Simulation summary

At the r²SCAN level, CaGeN [P4/nmm] shows a density of 4.42 g/cc, an energy above the lowest-energy combination of other phases of 33 meV per atom, a cohesive energy per atom of 4.36 eV/atom and a Fermi-level density of states of 0.17 per eV per atom.
According to r2SCAN+U, Cu3SiO5 [C2/m] has a magnetic moment per atom of 0.00 μB/atom.
At the r2SCAN+rVV10, for the best-conducting or the mean polarisation level, Bi2InS4 [R-3m] shows a photon energy at which the imaginary part of the interband dielectric function reaches 1 (highest-conductivity polarization or polarization average) of 0.43 eV.
According to r2SCAN+D4, SiTe (silicon monotelluride) [Cmc2₁] has a r2SCAN-BTE phonon thermal conductivity at 300 K, maximised over all directions of 14.19 W/(m K) and a relative increase in κph at T = 300 K with all elements monoisotopic (r²SCAN including dispersion forces) of 4.9 %.
At the GGA-PBEsol level, ZrGe₂ (zirconium digermanide) [Cmcm] shows a magnetic moment per atom of 0.00 μB/atom.
At the HSE level, phoenicochroite (lead chromate oxide) shows a magnetic moment per atom of 0.00 μB/atom.
At the strained cells' levels (r2SCAN, without spin-orbit coupling) level, melilite-type distrontium magnesium disilicate shows a deformation potential E_def of the valence band of 2.3 eV.
At the strained cells' levels (r2SCAN, without spin-orbit coupling) level, SSiTe [P2₁/c] shows a deformation potential E_def of the valence band of 0.6 eV.
At the r²SCAN level, orthorhombic chromium orthovanadate [Cmcm] shows a volume per atom of 11.5 Å^3/atom. As measured, it has a volume of 11.38 Å³/atom (diffraction).
At the r2SCAN, with independent particles level, CoFe₂Mn [I4/mmm] shows a film k at 193 nm of 1.96, a film n at 193 nm of 1.04 and a thickness for OD 3 at 193 nm of 57 nm.
According to Boltzmann equation in r2SCAN, with Cd's mass set to 65.4, CdCu₂GeSSe₃ [Cm] (temperature: 300, mass of: Cd, mass: 65.4) has a coherence fraction κC/(κP + κC) at 300 K from r2SCAN BTE calculations with one element's mass modified of 2.79 %, a 4-phonon to total scattering rate ratio τ_4ph⁻¹/τ_tot⁻¹ for heat-carrying modes with one element's mass rescaled (phonon BTE, r2SCAN, 300 K) of 14.3 %, a Λ50 at 300 K (phonon BTE, r2SCAN, mass of one element changed) of 150.6 nm, a κph,a (300 K, r2SCAN BTE, modified mass for one atomic species) of 4.34 W/(m K), a b-direction κph at 300 K from the Peierls–Boltzmann equation at the r²SCAN level, with one element assigned a different atomic mass of 4.05 W/(m K) and a c-axis lattice thermal conductivity at 300 K from the Boltzmann transport equation in r2SCAN with the atomic mass of one element altered of 4.00 W/(m K).
According to AMSET without the carriers' screening of phonons (r2SCAN's bands fitted to HSE06's, with spin-orbit coupling), BaP₂Si [C2/c] has a μp at 600 K from AMSET of 1 cm2/V·s, a peak thermoelectric power factor (PF) for holes calculated with AMSET at 600 K of 4.0 μW/(cm K²), an AMSET-predicted Seebeck coefficient α at nh = 10¹⁹ cm⁻³ and T = 600 K of 556 μV K⁻¹, a figure of merit zT at 600 K and optimal hole doping, using an assumed value of κl of 0.21, a μh (AMSET, 600 K, second-best axis) of 1 cm2/V·s and an intrinsic hole–polar-phonon scattering rate at 600 K of 594.4 per ps.
At the r2SCAN+U level, CrTiO4 [P21/c] shows a density of 4.55 g/cc, an energy above the lowest-energy combination of other phases of 50 meV per atom and a Fermi-level density of states of 0.06 per eV per atom.
At the r²SCAN level, the (001) surface of LaPr3Ga4O12 [Pm] shows a surface energy γ of 1.41 J m⁻².
According to HSE, CdHgMg₂S₄ [I4̄2m] has a magnetic moment per atom of 0.00 μB/atom.
At the r²SCAN level, NiPtSi₂ [Pmc2₁] shows a magnetic moment per atom of 0.00 μB/atom.